Calculated properties

Crystal & Space group & Case & experimental value & Functional & Calculated band gap [eV] \\
\hline
α-quartz SiO2 & P3221 & +4.5% shear strain between [0001] and [11-20] & unstrained SiO2 (P3221): optical gap = 9.65 eV (low-loss EELS onset) & HSE & 7.6 \\
NbPd2 & Immm & at 9 GPa & - & HSE12s & 0.0 \\
V$_{6}$NiPd & Pm$\bar{3}$, No. 200 & - & - & OFR2 & 0.0 \\
LiBeP & P63/mmc & - & - & HSE & 2.2 \\
Ta$_{2}$V$_{2}$HfCr$_{7}$Mo$_{4}$ & I$\bar{4}$2m, No. 121 & - & - & HLE17 & 0.0 \\
Sr2Ca4SeTe5 & C2/m & -2% uniaxial strain along [010] & - & GGA-PBEsol & 1.3 \\
NaC & Immm & - & - & evGW0@r2SCAN & 6.4 \\
C$_{4}$H$_{6}$Se$_{2}$ & Fdd2, No. 43 & - & - & HSE06+D3(BJ) & 4.1 \\
Ag2InGaO4 & P312 & - & - & GGA-PBEsol & 0.4 \\
YZrTiNi9 & R3m & +1% biaxial strain in the (0001) plane & - & HSE & 0.0 \\
HfCo2NiSi5 & P3m1 & +1.6% uniaxial strain along [0001], other dimensions held & - & GGA-PBEsol & 0.0 \\
ZnTe & P6422 & -3.6% biaxial strain in the (11-20) plane & unstrained ZnTe (F-43m): band gap = 2.39 eV (2 K) & WC & 0.2 \\
CdAuF$_{5}$ & P$\bar{1}$, No. 2 & -2.25% isotropic strain within the (001) plane & - & evGW0@r2SCAN & 6.5 \\
Zr2VS4Te2 & Cm & +4.5% shear strain between [010] and [001] & - & rev-vdW-DF2 & 0.0 \\
scandium monotelluride & P6$_{3}$/mmc, No. 194 & -0.75% isotropic strain within the (10$\bar{1}$0) plane & - & rSCAN & 0.0 \\
Ti$_{2}$RhAl$_{2}$ & R3m, No. 160 & - & - & r²SCAN & 0.0 \\
γ-germanium nitride & - & -0.8% isotropic strain within the (110) plane & - & r2SCAN50 & 6.3 \\
Ta$_{2}$MnPt$_{9}$ & P4/mmm, No. 123 & - & - & HISS & 0.0 \\
ordered Cs$_{2}$Rb$_{0.5}$K$_{0.5}$Bi & P$\bar{6}$2m, No. 189 & - & - & HSE & 0.4 \\
MoPd8 & I4/mmm & +1.5% biaxial strain in the (001) plane & - & HSE & 0.0 \\
L12 Ni$_{3}$Fe & - & +1.5% isotropic strain within the (111) plane & - & HSE & 0.0 \\
calcium metaborate & Cccm, No. 66 & - & - & GGA-PBEsol & 5.6 \\
UNi$_{5}$Al$_{2}$ & I4/mmm, No. 139 & - & - & HISS & 0.0 \\
MgPb4Se5 & R-3m & - & - & TASK & 1.3 \\
ordered Hf$_{0.5}$Zr$_{0.5}$O$_{2}$ & Cmmm, No. 65 & +1.5% shear, axes [100] and [001] & - & r²SCAN & 4.1 \\
TaV2Rh3Ni6 & C2/m & +4.5% biaxial strain in the (100) plane & - & r²SCAN & 0.0 \\
ordered Sr$_{0.5}$Ca$_{0.5}$Ni$_{2}$F$_{6}$ & C2/m, No. 12 & +2% isotropic strain within the (001) plane & - & B1WC & 5.0 \\
YAlCO & R$\bar{3}$m, No. 166 & - & - & AM05 & 0.5 \\
chromium sulfide chloride & Pmmn, No. 59 & - & - & HSEsol & 1.9 \\
ZnZrPd$_{2}$ & P6$_{3}$/mmc, No. 194 & - & - & r2SCAN+SOC & 0.0 \\
Cs$_{2}$NiBi$_{2}$ & Cmcm, No. 63 & same cell size and shape as Cs$_{2}$PdBi$_{2}$ & - & revTPSS & 0.3 \\
Ga$_{2}$SeTe$_{2}$ & Imm2, No. 44 & +2.25% [100] uniaxial strain, lateral dimensions fixed & unstrained Ga2SeTe2 (defect zincblende with ordered vacancy planes, F-43m): band gap = 1.22 eV (optical transmission and reflectance) & M06 & 2.4 \\